Computed values

compound  symmetry  system  method  remark  result  experiment
Zr3O  R-3c  temperature: 1200  PET-MAD, by classical dynamics at 300 K  -  αL(300 K) from MD with a universal MLIP 8.9 ppm/°C  -
La2NI2  R-3m  -  r2SCAN+rVV10  the magnetic order is undecided  maximum on-site magnetic moment 0.03 μB; μ0M 0.02 T; abs((N_↑ − N_↓)/(N_↑ + N_↓)) at EF 11 %  -
CaZn12  I4/mmm  -  r2SCAN  -  formation energy -0.15 eV/atom  -
Pb7CdTi12O32  Cm  (010) surface  r2SCAN+rVV10  -  specific surface energy 1.24 J m-2  -
TaRh  P4/mmm  (112) surface  r2SCAN  -  E_vac − EF 3.91 eV  -
zircon-type ScVO4  -  -  an optimally tuned hybrid  -  calculated bandgap energy 4.58 eV  optical gap = 3.49 eV (77 K, lowest band of the luminescence excitation spectrum)
HfTi2Sn  Cmcm  -  r2SCAN  -  cell volume per atom 19.3 A^3/atom  -
HgCd8Be7O16  I-4  -  r2SCANh  -  total magnetic moment per atom 0.00 Bohr magnetons per atom  -
Heusler Co2ZrSn  Fm-3m  (111) surface  r2SCAN  -  specific surface energy 2.20 J m-2  -
PdCu6  R-3m  (11-20) surface  r2SCAN  -  E_vac − EF 4.73 eV  -
Cu2In2SeS3  C2  -  HSE06 with spin-orbit coupling where it matters, at 300 K  -  valence-band DOS effective mass md* from HSE06 1.49 mₑ  -
FeCr8Mo7F48  R-3  -  r2SCAN+U  -  total magnetic moment per atom 0.03 Bohr magnetons per atom  -
CuCr2Se4  Fd-3m  -  r2SCAN  -  cell volume per atom 19.9 A^3/atom  volume = 19.72 Å³/atom (293 K, diffraction)
HfSiO4  I41/amd  neutral missing O atom, O-rich growth conditions  HSE06  -  defect formation energy 5.96 eV  -
Ti2Ru3Sn2  R3m  -  r2SCAN  -  mass per unit volume 8.88 g cm⁻³; energy above the convex hull of competing phases 137 meV per atom; crystal binding energy relative to isolated atoms 5.42 eV/atom; total DOS at the Fermi energy 1.14 per eV per atom  -
chalcopyrite ZnSiP2  -  ISPIN = 1  HSEsol  -  calculated bandgap energy 1.87 eV  ZnSiP2 (chalcopyrite, I-42d): band gap = 2.1 eV (earlier experiments on single crystals)